filled skutterudite YOs4P12: theory against experiment

Lattice constant a
- calculated, GGA-PBEsol: 8.046 Å
- expt.: 8.062 Å (powder XRD)

Band gap
- calculated, r²SCAN: 0.00 eV
- calculated, r2SCAN+rVV10: 0.00 eV
- calculated, GGA-PBEsol: 0.00 eV
- calculated, SCAN: 0.00 eV
- calculated, GGA-PBE: 0.00 eV
- expt.: 0 eV (filled skutterudite, a metal, no gap)

Bulk modulus
- calculated, r²SCAN: 188 GPa
- calculated, MACE-MPA-0 (machine-learned potential): 196.5 GPa
- expt.: 189 GPa (filled skutterudite)